First-principles data

- Sr2CaF6 in P-3m1: DFT (LDA) ε_s 6.9
- Y₂GaInN₄ (112̄0) in R3̄m, 5.0-Å-thick slab: DFT (r2SCAN) electron affinity 3.20 eV
- Sn3SiGe8 in P31m: DFT-PBEsol average DOS within approximately ±0.4 eV of the Fermi level 0.135 states/eV per atom, formation energy referenced to the P3m1 phases of SnGe₃ and SnSi₃ 5.039 meV per atom
- diamond-cubic germanium (111) in Fd3̄m, slab thickness 16.6 Å, H-passivated: hybrid DFT (HSE06) electron affinity 3.90 eV
- MoNbSe₄ in P6̄m2: vdW-DF-cx average DOS within approximately ±0.4 eV of the Fermi level 0.398 states/eV per atom
- 3R-molybdenum disulfide, free-standing 2D crystal, 2 ML: PBE+D3(BJ) (remark: doubtful) ionization potential 5.35 eV [experimental value: MoS2 (2H monolayer, P63/mmc): ionisation energy 6.02 eV (monolayer, UPS)]
- ordered WSe₁.₅S₀.₅ in Cm, free-standing 2D crystal, 2 ML: PBE+D3(BJ) computed energy gap 1.19 eV
- In₂GaP₂As (010) in Imm2, 18.4-Å-thick slab: vdW-DF-C09 electron affinity 3.99 eV